Calculated properties

Q: What does HSE06 hybrid DFT give for Sr2Pd3AuGa4 (P-4m2, no. 115)?
A: The electronic DOS in a window of about ±0.4 eV centered on the Fermi energy is 0.424 states/eV per atom.

Q: What does PBEsol+SOC give for the (110) surface of MnFe2Ni (P4mm) (3.4 Å film)?
A: The work function φ is 4.6 eV.

Q: What does DFT-LDA give for a (11-20)-oriented surface of SnGe4S2Se3 (R3m, no. 160) (7.8 Å slab) (remark: doubtful: it includes the strain energy of another functional's geometry)?
A: The surface energy σ is 0.4 J/m².

Q: What does DFT (PBEsol) give for Nb3VIr4 (I4/mmm, no. 139)?
A: The E_form is -0.5 eV per atom.

Q: What does r2SCAN+SOC give for Si on the Ga site in Hf4ZnGa (P4/mcc, no. 124) (1 out of 4)?
A: The electronic DOS in a window of about ±0.4 eV centered on the Fermi energy is 0.975 states/eV per atom.

Q: What does r2SCAN+rVV10 give for a neutral Te-on-Se antisite defect in a sheet of Pt3TeS4Se (supercell size: 36 atoms)?
A: The computed largest energy gap near the Fermi level is 1.562 eV and the computed electronic gap between occupied and empty levels is 1.562 eV.

Task: estimate the r2SCAN meta-GGA result for a neutral vacancy on the Cd sublattice (site 4 of 5) in ordered Cd0.625Zn0.375S (P3m1, no. 156) (supercell size: 48 atoms).
Answer: mean outward relaxation of the nearest neighbours around the defect -0.168 Å and largest displacement magnitude among host-lattice atoms 0.216 Å

Q: What does DD-r2SCANH give for a neutral Mg-on-Zn antisite defect (site 1 of 2) in MgZn2Te3 (Cmc21, no. 36) (supercell size: 24 atoms)?
A: The computed largest energy gap near the Fermi level is 2.809 eV and the computed electronic gap between occupied and empty levels is 2.809 eV.

Task: estimate the r2SCAN meta-GGA result for a neutral vacancy on the Ge sublattice in MgRh4Zn2Ge (P4/mmm, no. 123) (supercell size: 32 atoms).
Answer: electronic DOS in a window of about ±0.4 eV centered on the Fermi energy 0.470 states/eV per atom

Task: estimate the HSE06 hybrid DFT result for Cd on the In site in antiperovskite Ni3InN (1 out of 8).
Answer: substitution energy 0.3 eV

Q: What does HSE06 hybrid DFT give for a (100)-oriented surface of PbClI (P4/nmm, no. 129) (11.8 Å slab)?
A: The computed energy band gap is 3.3 eV.

Q: What does DD-RSH-CAM give for Al substituting for Sn in TiSnS4 (P2221) (1 in 4)?
A: The computed electronic gap between occupied and empty levels is 1.692 eV, the total spin moment per cell is 1 μB and the maximum local spin moment is 0.321 μB.

Task: estimate the HISS result for D019 Ti3Al.
Answer: average volume per atom 16 Å3/atom
Experiment gives it a volume of 16.72 Å³/atom (300 K, diffraction).

Task: estimate the r2SCAN meta-GGA result for Co2PtNi2 (C2/m, no. 12).
Answer: net magnetic moment μ 1.1 μB/atom

Task: estimate the MACE-MPA-0 (machine-learned potential) result for Zn substituting for Co (next to 9 Co and 3 Rh) in RhCo2Ag (P3m1) (1 in 18).
Answer: substitution energy -0.3 eV

Q: What does DFT-LDA give for Mn substituting for Ge (site 2 of 2) in Ge3N4 (P31c) (1 in 12) (remark: doubtful)?
A: The computed largest energy gap near the Fermi level is 0.346 eV.

Task: estimate the optB88-vdW result for a (10-10)-oriented surface of RuIr (P-3m1, no. 164) (4.7 Å slab).
Answer: work function φ 5.5 eV

Q: What does r2SCAN meta-GGA give for Cd on the Bi site in Y2Ge2Bi (P4/mbm, no. 127) (1 out of 6)?
A: The lattice parameter along the a axis is 7.640 Å, the lattice constant c is 4.113 Å, the average distance from the impurity site to the 4 nearest atoms is 2.911 Å and the ΔV_atom/V_atom is -1.004 %.

Q: What does HSE06 hybrid DFT give for a (001)-oriented surface of TlFeBr4 (Pnna, no. 52) (10.1 Å slab) (remark: not the ground state)?
A: The electron affinity is 4.8 eV.

Task: estimate the HSE06 hybrid DFT result for a (100)-oriented surface of BaIrRhB2 (I-4m2, no. 119) (5.8 Å slab).
Answer: electronic DOS in a window of about ±0.2 eV centered on the Fermi energy 0.332 states/eV per atom

Q: What does r2SCAN+D3(BJ) give for Br on the Cl site in SrH4O2Cl2 (C2/c, no. 15) (1 out of 8)?
A: The substitution energy is 0.5 eV.

Task: estimate the HSE06 hybrid DFT result for a (010)-oriented surface of Sr2Bi2O2S3 (C2/m, no. 12) (7.9 Å slab).
Answer: computed Eg^dir 2.981 eV

Q: What does HSE06 hybrid DFT give for RhIn2 (P4/mmm, no. 123)?
A: The electronic DOS in a window of about ±0.4 eV centered on the Fermi energy is 0.391 states/eV per atom.

Task: estimate the HSE06 hybrid DFT result for a neutral P vacancy (site 1 of 5) in Ga5Al2P5As2 (Cm) (28-atom cell).
Answer: computed largest energy gap near the Fermi level 0.530 eV and computed electronic gap between occupied and empty levels 0.000 eV

Q: What does DFT (PBEsol) give for S on the N site (next to 1 Hf and 5 Ti) in ordered Hf0.5Ti2.5N2 (P-1, no. 2) (1 out of 12)?
A: The substitution energy is 2.4 eV.

Q: What does vdW-DF2 give for MnAu12Ag3 (P4/mmm, no. 123) (remark: doubtful)?
A: The electronic DOS in a window of about ±0.4 eV centered on the Fermi energy is 0.339 states/eV per atom.

Q: What does r2SCAN meta-GGA give for a (10-10)-oriented surface of WRu5 (P-62m, no. 189) (12.2 Å slab)?
A: The surface energy σ is 3.4 J/m².

Task: estimate the DFT (PBEsol) result for a neutral B vacancy (site 1 of 2) in Cd5B3O9Cl (Cm) (36-atom cell).
Answer: mean outward relaxation of the nearest neighbours around the defect -0.405 Å and largest displacement magnitude among host-lattice atoms 1.058 Å

Q: What does r2SCAN+SOC give for Ti on the Sc site (12-fold site) in Sc6RhAs2 (P31m, no. 157) (1 out of 18)?
A: The electronic DOS in a window of about ±0.4 eV centered on the Fermi energy is 1.020 states/eV per atom.

Q: What does HISS+SOC give for TaW2Mo (F-43m, no. 216)?
A: The computed energy band gap is 0.0 eV.

Q: What does r2SCAN meta-GGA give for the (100) surface of LaAu2ZnAl (I-4m2) (4.2 Å film)?
A: The computed energy band gap is 0.0 eV.

Task: estimate the HSE06 hybrid DFT result for a slab model of the (001) surface of Ca4Sn2N (thickness t ≈ 7 Å (ordered-cell indices)).
Answer: computed energy band gap 0.0 eV